Computed values

Lu3NbO7 (Pnma)
functional: r2SCAN+D3(BJ)-ATM
remark: doubtful
conduction-band effective mass: 2.62 m_e

IrMoNb2 (P4/mmm)
functional: PBEsol
lowest optical phonon frequency at Γ (imaginary shown as negative): 126.0 cm-1

AlGa6P6Sb (R3m)
functional: PET-MAD-S 1.6 (machine-learned potential)
remark: without LO-TO splitting
top zone-centre optical mode: 454 cm-1

face-centered cubic Pt, uniaxially strained by -2.4% along [001]
functional: r2SCAN
density of states within about 0.2 eV of the Fermi energy: 1.743 states/eV per atom
average electron speed at the Fermi level: 4.297 10⁵ m/s
E(ε) − E(0): 2.333 meV/atom
uniaxial stress (tension positive): -2.429 GPa

Al3CeFe2 (P6/mmm)
functional: PBEsol
remark: not the ground state
density: 5.788 g/cm^3
mean nearest-neighbor separation: 2.607 Å
a: 5.211 Å
c-axis lattice parameter: 4.060 Å
mean bond length between the Fe site and its 6 nearest neighbours: 2.527 Å

Au2Ga2Sr (P4/nmm), at 4 gigapascals
functional: r2SCAN
ΔV/V: -4.525 %

CdO (P6_3/mmc)
functional: PBEsol
reflectivity at 589 nm: 20.85 %
589 nm refractive index: 2.495
Im(ñ) at 589 nm: 0.626
193 nm refractive index: 2.428
Im(ñ) at 193 nm: 0.553
experiment: CdO (Fm-3m): refractive index = 2.49 (at 671 nm, lithium light)

Lu3SSe2 (Immm), at the lattice parameters of Sc3Se2S
functional: r2SCAN
mean nearest-neighbor separation: 2.628 Å
mean bond length between the Lu site and its 6 nearest neighbours: 2.701 Å

Co2GaNi (P4/mmm), +−+− spin arrangement
functional: r2SCAN
density of states within about 0.4 eV of the Fermi energy: 1.027 states/eV per atom
maximum spin magnetic moment on a single atom: 1.579 Bohr magnetons
energy referenced to the solution from a parallel initial spin alignment: 207.2 meV per Co atom

NiPtSi2Zr2 (R3m)
functional: B3LYP
calculated band gap: 1.78 eV

AgCu5Ni2 (C2/m), uniaxially strained by +1% along [001]
functional: r2SCAN
a: 16.77 Å
b-axis length: 2.570 Å
c-axis lattice parameter: 4.460 Å
density: 9.416 g/cm^3
mean nearest-neighbor separation: 2.499 Å
shortest center-to-vertex distance in the Cu coordination polyhedron: 2.465 Å

Ge5Se3Te2 (R-3m)
functional: PBEsol
remark: doubtful: the gap is so narrow that the bands may be crossed or inverted
calculated band gap: 0.04 eV

Y2SnGeO7 (Cm)
functional: r2SCAN
conduction-band effective mass: 0.46 m_e

Cd2SSn2Te3 (P4/mmm)
functional: PBEsol
density of states within about 0.2 eV of the Fermi energy: 0.230 states/eV per atom
polycrystalline shear modulus in the Voigt-Reuss-Hill approximation: 22.91 GPa
VRH Young's modulus: 60.35 GPa
second-order elastic constant C11: 92.64 GPa
second-order elastic constant C12: 54.18 GPa
second-order elastic constant C13: 24.88 GPa

Ge3Mg2O6Zn (Pm)
functional: LDA
remark: doubtful: it includes the strain energy of another functional's geometry
ΔH_f: -1.80 eV atom⁻¹

C18H12ClN3O3 (P-1)
functional: GW (G₀W₀@r2SCAN)
calculated direct band gap: 3.986 eV

Zr3GeO8 (I-42m), +0.8% uniaxial strain along [001]
functional: HSE06
cell volume per atom: 11.0 Å³/atom
experiment: unstrained Zr3GeO8 (I-42m): volume = 10.91 Å³/atom (diffraction)

CoCu3Ti4 (I4mm)
functional: EAM (force field)
lowest optical phonon frequency at Γ (imaginary shown as negative): 76.66 cm-1

Co4FeGa3 (R-3m), (0001) in-plane biaxial strain of -2%
functional: PBEsol+DMFT
largest persistent d-electron local moment in the paramagnet: 2.516 Bohr magnetons
maximum short-time (τ = 0) d-shell moment: 2.733 Bohr magnetons

NbPdTe4 (Cm)
functional: rev-vdW-DF2
ΔH_f: -0.33 eV atom⁻¹

AgAuGa2Se4 (I-4), uniaxially strained by +2.25% along [100]
functional: HSE06
cell volume per atom: 24.9 Å³/atom

Al3Pd2Sc (P6/mmm)
functional: HSE06
ΔH_f: -0.90 eV atom⁻¹

Hf2Se3Te3Ti (P3m1)
functional: MS1
remark: doubtful: the average over energy may be far from the value at the Fermi level itself, and can even change the other way
density of states within about 0.2 eV of the Fermi energy: 0.236 states/eV per atom

Br3CsCu (P6_3/mmc)
functional: r2SCAN
ΔH_f: -1.19 eV atom⁻¹

SrZrF6 (R-3)
functional: r2SCAN
ΔH_f: -4.12 eV atom⁻¹

C12H14Ru (P2_12_12_1)
functional: HSE06+D3(BJ)
calculated direct band gap: 4.223 eV

CoNi2Si4V2 (P3m1)
functional: PBEsol+SOC
density of states within about 0.2 eV of the Fermi energy: 0.595 states/eV per atom
maximum spin magnetic moment on a single atom: 0.561 Bohr magnetons
maximum magnitude of the site-projected orbital moment: 0.017 Bohr magnetons

PbPd2 (P6_3/mmc), (0001) in-plane biaxial strain of +1%
functional: PBEsol
E(ε) − E(0): 3.091 meV/atom
half-trace of the in-plane stress tensor (compression negative): 2.731 GPa

BiCu4In3 (C2/c)
functional: PBEsol
remark: doubtful
energy relative to the ordered Pmm2 structure: -2.555 meV/atom

WAg7 (I4/mmm)
functional: PET-OMat-S (machine-learned potential)
second-order elastic constant C44: 52.96 GPa
Poisson's ratio ν_H in the Hill approximation: 0.360
longitudinal acoustic velocity (polycrystalline average): 3.632 km s⁻¹
S-wave velocity of the polycrystalline material: 1.697 km s⁻¹
Debye temperature Θ_D from the average sound velocity: 218.9 K

B4InP4Sb (Imm2)
functional: HSE06
density of states within about 0.2 eV of the Fermi energy: 0.030 states/eV per atom

HgMgTe4Zn2 (Amm2), (010) in-plane biaxial strain of -2%
functional: HSE06
calculated band gap: 1.38 eV